otavite (CdCO3) in R-3c, +1.5% biaxial strain parallel to (0001) by DFT-PBEsol → softest optical mode frequency at q = 0 (negative if unstable) 91.48 1/cm, ⟨ε∞⟩ 3.413, static refractive index n(0) averaged over directions 1.847, optical birefringence (extraordinary minus ordinary) -0.274; vs measured: unstrained CdCO3 (R-3c): refractive index = 1.83 (at 589 nm, in the basal plane, tabulated mineral optical data)